Computed values

1. Sn (space group I-43m, No. 217), non-spin-polarized: r2SCAN+rVV10 mean atomic volume 38.2 Å^3/atom [expt.: Sn (I41/amd): volume 27.06 Å³/atom (298 K, diffraction)]
2. Sr<sub>18</sub>NiTi<sub>6</sub>Ge<sub>2</sub>O<sub>36</sub> (space group Fmmm, No. 69): HSE calculated band-gap energy 2.81 eV
3. Na<sub>2</sub>CdBr<sub>4</sub> (space group Pbam, No. 55): DD-r2SCANH with spin-orbit coupling calculated band-gap energy 5.47 eV
4. Ca4Ti5N9 (space group C2/m): r²SCAN density 4.11 g/cc, energy above the lowest-energy combination of other phases 30 meV atom⁻¹, E<sub>coh</sub> per atom 5.80 eV atom⁻¹, total density of states (TDOS) at E<sub>F</sub> 0.15 per eV per atom
5. HfGeO<sub>4</sub> (space group I4<sub>1</sub>/amd, No. 141): r²SCAN density 7.52 g/cc, energy above the lowest-energy combination of other phases 20 meV atom⁻¹, E<sub>coh</sub> per atom 6.41 eV atom⁻¹
6. VO(BO<sub>3</sub>) (space group P3, No. 143): r2SCAN+U calculated band-gap energy 3.43 eV
7. Hf<sub>3</sub>(BO<sub>3</sub>)<sub>4</sub> (space group I-43d, No. 220): r²SCAN magnetic moment 0.00 μ_B/atom
8. OF<sub>2</sub> (space group Imm2, No. 44): HSE calculated band-gap energy 5.11 eV
9. CsCl-type MnNi: r²SCAN formation energy from the elements -0.29 eV atom⁻¹
10. NaBiSe<sub>2</sub>(103) slab (space group I4<sub>1</sub>/amd, No. 141): r2SCAN+rVV10 γ<sub>surf</sub> 0.43 J/m2
11. BaZrSb<sub>2</sub>O<sub>6</sub> (space group P-3m1, No. 164): r2SCANh static dielectric constant 10.5
12. CaNiCo2O6 (space group Cmcm), (100) surface, no spin: r2SCAN+rVV10 γ<sub>surf</sub> 2.04 J/m2
13. calcite-type GaBO3 (space group R-3c), temperature: 300: r²SCAN lattice contribution to the c-axis thermal conductivity at 300 K from Boltzmann transport theory at the r2SCAN level 17.47 W/m-K
14. Mo<sub>3</sub>O<sub>3</sub>N (space group P6<sub>3</sub>/m, No. 176): r²SCAN shear modulus 97 GPa, tensile modulus 247 GPa
15. NaCuO2 (space group Cmcm): r2SCAN+U shear modulus 33 GPa, tensile modulus 85 GPa
16. ordered Sn<sub>0.5</sub>Ge<sub>0.5</sub>Te (space group Pmc2<sub>1</sub>, No. 26): r²SCAN density 5.84 g/cc, energy above the lowest-energy combination of other phases 45 meV atom⁻¹, E<sub>coh</sub> per atom 3.04 eV atom⁻¹
17. SrNd3Ti4O12 (space group Pm): r²SCAN bulk modulus B 184 GPa
18. mullite-type BiMn<sub>2</sub>O<sub>5</sub>, temperature: 300, mass of: Bi, mass: 114.8: Boltzmann equation in r2SCAN+U, with Bi's mass set to 114.8 mean fractional linewidth ⟨Γ/ω⟩ at T = 300 K from the phonon BTE (r2SCAN+U, one element assigned a different mass) 1.48 %, fraction of κ<sub>L</sub> due to wave-like tunneling at 300 K from the r2SCAN+U Boltzmann transport equation with one element's atomic mass altered 8.84 %, proportion of heat-carrying phonon scattering caused by 4-phonon interactions at 300 K (Peierls-Boltzmann equation, r2SCAN with a Hubbard U correction, one element assigned a different mass) 5.0 %, phonon mean free path at 50% cumulative lattice thermal conductivity at 300 K (BTE, r2SCAN+U, one element's mass changed) 42.5 nm
19. CaPt<sub>3</sub>O<sub>6</sub> (space group Cmmm, No. 65), gap: HSE06, wavelength: 193, period: 100, width: 30, height: 150: Meep, on r2SCAN with the gap of HSE06 wire-grid ER (193 nm) 35.6 dB, TM transmittance of the wire grid at 193 nm 27 %
20. β-Bi<sub>2</sub>O<sub>3</sub>: r²SCAN bulk modulus B 35 GPa [expt.: bulk modulus 38 GPa (powder, synchrotron X-ray diffraction in a diamond anvil cell)]
21. LiAl<sub>3</sub>(10-11) slab (space group R-3m, No. 166): r²SCAN γ<sub>surf</sub> 0.80 J/m2
22. Ca3SiO (space group Pnma): r2SCAN with the gap of HSE06, with independent particles extinction coefficient k of the film at 193 nm 1.52, real part of the film's complex refractive index at 193 nm 1.23
23. orthorhombic CaFeO<sub>3</sub>: r²SCAN formation energy from the elements -2.27 eV atom⁻¹
24. Ni2VO4F (space group P21/c): r2SCAN+U shear modulus 40.5 GPa, tensile modulus 105 GPa